Simulation summary

rhombohedral CdTiAs2 (space group R3m, No. 160); LAK (remark: doubtful); direction-averaged hole mass m_h (harmonic mean) 0.675 m_e
α-GeSe (space group Pnma, No. 62), +1.5% [001] uniaxial strain, lateral dimensions fixed; DFT (LDA) (remark: doubtful: it relaxed to a cell whose proportions differ from the given one's by over 8%); direction-averaged hole mass m_h (harmonic mean) 0.280 m_e; energy difference ΔE with respect to the unstrained lattice 0.503 meV/atom; σ (uniaxial, tension positive) 0.696 GPa
Cs2NaScF6 (space group Fm-3m); DFT-r2SCAN (remark: doubtful); direction-averaged hole mass m_h (harmonic mean) 4.800 m_e
monoclinic MgHg3Ge2Se8 (space group C2, No. 5), ε_biax = +1.6% in the (001) plane; DFT-PBE; direction-averaged hole mass m_h (harmonic mean) 0.244 m_e; energy difference ΔE with respect to the unstrained lattice 2.487 meV/atom; ⟨σ_∥⟩ (tension positive) 0.928 GPa
monoclinic In2AlPAs2 (space group Cm, No. 8), ε_[010] = -0.8%, uniaxial; vdW-DF; direction-averaged hole mass m_h (harmonic mean) 0.168 m_e
orthorhombic PbMgSSe (space group Pmm2, No. 25); DFT-PBE; direction-averaged hole mass m_h (harmonic mean) 0.336 m_e
monoclinic NaOH (space group P2_1/m, No. 11), ε_biax = +1.5% in the (010) plane; DFT-r2SCAN (remark: doubtful); direction-averaged hole mass m_h (harmonic mean) 1.461 m_e
tetragonal KTl2AsO4 (space group I-42m, No. 121); PBE+D3(BJ); direction-averaged hole mass m_h (harmonic mean) 0.396 m_e
monoclinic TiSiN2O (space group Cc, No. 9); DFT (LDA); direction-averaged hole mass m_h (harmonic mean) 2.127 m_e
monoclinic SnSiO4 (space group P2_1, No. 4), ε_[100] = +3.6%, uniaxial; DFT-r2SCAN; direction-averaged hole mass m_h (harmonic mean) 4.505 m_e; energy difference ΔE with respect to the unstrained lattice 1.215 meV/atom; σ (uniaxial, tension positive) 1.113 GPa
2H-WS2 (space group P6_3/mmc, No. 194), ε_[11-20] = -1.5%, uniaxial; r2SCAN+D3(BJ); direction-averaged hole mass m_h (harmonic mean) 0.665 m_e; energy difference ΔE with respect to the unstrained lattice 3.200 meV/atom; σ (uniaxial, tension positive) -3.866 GPa; vs experimental value: WS2 (single-layer 2H, P63/mmc): hole mass 0.45 m_e (monolayer, doped, 85 K, ARPES)
monoclinic Ge3Si7 (space group Cm, No. 8); DFT (LDA); direction-averaged hole mass m_h (harmonic mean) 0.167 m_e